Calculations on trigonal GaAl₂ in #164 with DFT-LDA yield a mean atomic volume of 16 Å³ per atom. With GGA-PBEsol, we obtain for Mn2AlAs3 in P-6m2 (at 9 GPa) a mean atomic volume of 14 Å³ per atom. With GGA-PBEsol, we obtain for monoclinic ScGa₂In₃N₆ in #12 (uniaxial strain ∥ [001]: +3%) a mean atomic volume of 12 Å³ per atom. Calculations on cubic bismuth antimonide in #221 with GGA-PBE yield a mean atomic volume of 29 Å³ per atom. When BiI (C2/m) is measured, the volume is 39.31 Å³/atom (diffraction). Calculations on cubic bismuth monoiodide in #225 with PBE+D3(BJ) yield a mean atomic volume of 37 Å³ per atom. Calculations on monoclinic Ag₄Cu₅Sn₂Sb in #8 (biaxially strained by -3% in the (001) plane) with GGA-PBEsol yield a mean atomic volume of 16 Å³ per atom. Calculations on trigonal In₄Ga₃AlN₈ in #156 (biaxially strained by -0.5% in the (112̄0) plane) with GGA-PBEsol yield a mean atomic volume of 13 Å³ per atom. Calculations on Na2Pd3Se4 in Fddd with PET-OMAD-S (machine-learned potential) yield a mean atomic volume of 22 Å³ per atom. With r2SCAN meta-GGA, we obtain for monoclinic hafnium diselenide in #14 (biaxially strained by -1% in the (100) plane) a mean atomic volume of 23 Å³ per atom. With vdW-DF-C09, we obtain for HfWN in Cm a mean atomic volume of 13 Å³ per atom. In experiments on unstrained Nb3B4 (Immm), the volume is 10.97 Å³/atom (diffraction). With GGA-PBE, we obtain for orthorhombic Nb₃B₄ in #71 (biaxially strained by -2% in the (001) plane) a mean atomic volume of 10 Å³ per atom. With PET-OMat-S (machine-learned potential), we obtain for trigonal InTiAs₂ in #156 a mean atomic volume of 27 Å³ per atom. Calculations on monoclinic La₃Ga₂Al₂Cl in #8 (uniaxial strain ∥ [010]: +0.8%) with MACE-MPA-0 (machine-learned potential) yield a mean atomic volume of 25 Å³ per atom. Calculations on tetragonal TaSbV₂O₁₀ in #75 (biaxially strained by -1.6% in the (001) plane) with GGA-PBEsol yield a mean atomic volume of 12 Å³ per atom. With PET-OMAD-S (machine-learned potential), we obtain for orthorhombic GeSi₁₅ in #38 (biaxially strained by -2.4% in the (010) plane) a mean atomic volume of 20 Å³ per atom. With GGA-PBEsol, we obtain for hexagonal Ni₃Pd in #187 a mean atomic volume of 12 Å³ per atom.